Formula & Symmetry & measured & Functional & Remark & Result \\
\hline
FeRhIrZn & F-43m & - & DFT (r2SCAN) & - & net moment 1.07 μB/atom \\
sodium bismuth nickel oxide (NaBiNiO$_{4}$) & Imma & - & r2SCAN+U & - & energy of formation -1.30 eV/atom \\
francium zinc fluoride (FrZn$_{3}$F$_{9}$) & P6/mmm & - & DFT (r2SCAN) & - & field gradient Vzz (Fr) 13.4 ×10²¹ V/m²; field gradient's asymmetry (Fr) 0.00; field gradient Vzz (Zn) 1.47 ×10²¹ V/m²; field gradient's asymmetry (Zn) 0.68; quadrupole coupling size (Zn) 4.35 MHz; highest NQR line (Zn) 1.21 MHz \\
Nb1 O6 Ra1 Sr1 Y1 & C2/c & - & DFT (r2SCAN) & - & electrons per atom (filled shells, Y 4d) 1.3; band centre from the valence band top (filled shells, Y 4d) -2.23 eV; electrons per atom (filled shells, Nb 4d) 2.6; band centre from the valence band top (filled shells, Nb 4d) -3.11 eV; electrons per atom (filled shells, O 2p) 5.1; band centre from the valence band top (filled shells, O 2p) -1.56 eV \\
strontium nickel titanium sulfide (SrNiTiS$_{3}$) & P2$_{1}$/m & - & DFT (r2SCAN) & - & bulk over shear modulus 1.70; longitudinal sound speed 5.51 km/s; transverse sound speed 3.16 km/s; mean sound speed 3.52 km/s; Debye temperature 393 K; minimum lattice thermal conductivity 0.93 W/(m K) \\
intermetallic Ag$_{4}$AuGa$_{3}$ & I4/mmm & - & DFT (r2SCAN) & - & states at the Fermi level 0.30 per eV per atom \\
Tl2HfBr4Cl2 & C2/m & - & r2SCAN+rVV10 & - & volume 29.8 Å³/atom \\
MgCo(OH)2Cl2 & P3m1 & - & r2SCAN+U+rVV10 & - & electrons per atom (filled shells, Co 3d) 7.2; band centre from the valence band top (filled shells, Co 3d) -2.69 eV; electrons per atom (filled shells, O 2p) 5.2; band centre from the valence band top (filled shells, O 2p) -3.81 eV; electrons per atom (filled shells, H 1s) 0.3; band centre from the valence band top (filled shells, H 1s) -6.28 eV \\
intermetallic MnFe$_{2}$ & C2/m & - & DFT (r2SCAN) & metallic, and in good metals electrons carry most of the heat & electronic thermal conductivity by Wiedemann Franz at 300 K (PBEsol) 8.6 W/(m K); bulk over shear modulus 1.84; longitudinal sound speed 5.16 km/s; transverse sound speed 2.89 km/s; mean sound speed 3.22 km/s; Debye temperature 415 K; minimum lattice thermal conductivity 1.1 W/(m K) \\
radium lead fluoride (Ra$_{2}$PbF$_{6}$) & Immm & - & DFT (r2SCAN) & - & hole mass (along a) 1.7 m_e; hole mass (along b) 4.4 m_e \\
intermetallic LiNbIrIn & F-43m & - & DFT (r2SCAN) & - & gap slope with pressure 0.0 meV/GPa; calculated gap slope with log volume -0.01 eV; calculated least direct gap slope with log volume -0.93 eV; hydrostatic bulk modulus 167 GPa \\
Ge3 La2 Rh4 Sb1 & P-4m2 & - & DFT (r2SCAN) & - & mean Bader charge (La) 1.60 e; mean Bader charge (Rh) -0.82 e; mean Bader charge (Ge) -0.02 e; mean Bader charge (Sb) 0.14 e \\
Ba2MgSi2O7 & P-421m & Ba2MgSi2O7 (C2/c): bulk modulus = 85 GPa (high-pressure synchrotron X-ray diffraction) & DFT (r2SCAN) & - & gap slope with pressure 70.8 meV/GPa; calculated gap slope with log volume -6.40 eV; hydrostatic bulk modulus 90.3 GPa \\
intermetallic Ca$_{2}$AuSn & Fm-3m & - & DFT (r2SCAN) & - & energy of formation -0.76 eV/atom \\
Ti4SiP & P4/mcc & - & DFT (r2SCAN) & - & mean interband ε2 from 800 to 2500 nm 36 \\
K2URuO6 & Fm-3m & - & DFT (r2SCAN) & - & net moment 0.00 μB/atom \\
SeS & Fddd & - & r2SCAN+rVV10 & - & gap slope with pressure -356 meV/GPa; calculated gap slope with log volume 1.87 eV; calculated least direct gap slope with log volume 1.26 eV; hydrostatic bulk modulus 5.2 GPa \\
YAgOS & R-3m & - & DFT (r2SCAN) & - & electrons per atom (filled shells, Ag 4d) 9.8; band centre from the valence band top (filled shells, Ag 4d) -3.45 eV; electrons per atom (filled shells, Y 4d) 1.3; band centre from the valence band top (filled shells, Y 4d) -3.49 eV; electrons per atom (filled shells, O 2p) 4.9; band centre from the valence band top (filled shells, O 2p) -3.22 eV \\
Fe3 Mn1 O24 P6 Sn2 & R3 & - & r2SCAN+U & - & shear modulus 50.9 GPa; Young's modulus 136 GPa; Poisson ratio 0.33; density 3.86 g/cm³; hydrostatic bulk modulus 132 GPa; universal anisotropy index 0.22 \\
thallium lanthanum samarium telluride (Tl$_{3}$LaSm$_{2}$Te$_{6}$) & C2/m & - & r2SCAN+rVV10 & - & hole mass (normal to the ab plane) 0.20 m_e; hole mass (along b) 0.28 m_e; hole mass (along a) 0.28 m_e \\
cadmium gold fluoride (CdAu$_{2}$F$_{8}$) & P4/mcc & - & DFT (r2SCAN) & - & elastic constant (C11) 43.4 GPa; elastic constant (C12) 5.8 GPa; elastic constant (C13) 21.3 GPa; elastic constant (C33) 73.7 GPa; elastic constant (C44) 23.2 GPa; elastic constant (C66) 16.4 GPa \\
Li2 Ni1 O7 P2 & P2$_{1}$ & - & hybrid DFT (HSE06) & - & sizes of the largest moments within atomic spheres (Ni) 1.74 μB \\
intermetallic LaNi$_{4}$Al & P-6m2 & - & DFT (r2SCAN) & - & unscreened plasma energy of free electrons 3.51 eV; least unscreened plasma energy over polarisations 2.83 eV; lowest plasmon 12.46 eV; plasmonic quality −ε1/ε2 at 633 nm 0.28; sunlight absorbed by an opaque piece 38 %; daylight through a 10 nm film 25 % \\
Ba2Cu4Zn5 & C2/m & - & DFT (r2SCAN) & - & width of hyperbolic range 0.00 eV; mean interband ε2 from 800 to 2500 nm 50 \\
Ca1 K1 O9 P3 & Pnma & - & DFT (r2SCAN) & - & nearest neighbours (P–O) 1.47 Å; nearest neighbours (Ca–O) 2.27 Å; nearest neighbours (K–O) 2.83 Å \\
Ag6IrBr12 & R-3 & - & r2SCAN+rVV10 & - & nearest neighbours (Ir–Br) 2.47 Å; nearest neighbours (Ag–Br) 2.60 Å \\
lead ruthenium fluoride (PbRuF$_{6}$) & P-1 & - & DFT (r2SCAN) & - & mean electron mass 9.50 m_e \\
strontium bismuth gallium sulfide (SrBiGaS$_{4}$) & P2$_{1}$/m & - & r2SCAN+rVV10 & - & field gradient Vzz (Sr) -3.72 ×10²¹ V/m²; field gradient's asymmetry (Sr) 0.52; quadrupole coupling size (Sr) 27.5 MHz; highest NQR line (Sr) 4.48 MHz; field gradient Vzz (Bi) 30.2 ×10²¹ V/m²; field gradient's asymmetry (Bi) 0.31 \\
intermetallic Mg$_{2}$Ir$_{2}$In & Immm & - & DFT (r2SCAN) & - & colour CIELAB (L*) 77; colour CIELAB (a*) 0.00; colour CIELAB (b*) 6; colour CIELAB (C*) 6 \\
radium strontium phosphide (RaSr$_{2}$P$_{2}$) & P-3m1 & - & r2SCAN+rVV10 & - & distance to the next valence band 0.06 eV \\
gold scandium tin telluride (AuScSnTe$_{3}$) & Cmcm & - & r2SCAN+rVV10 & - & mean Bader charge (Au) -0.54 e; mean Bader charge (Sc) 1.67 e; mean Bader charge (Sn) 0.75 e; mean Bader charge (Te) -0.63 e \\
Y2Ni16Ga & R3m & - & DFT (r2SCAN) & - & resistivity times mean free path along worst axis 17.9 ×10⁻¹⁶ Ω m²; spin polarisation of current 59 % \\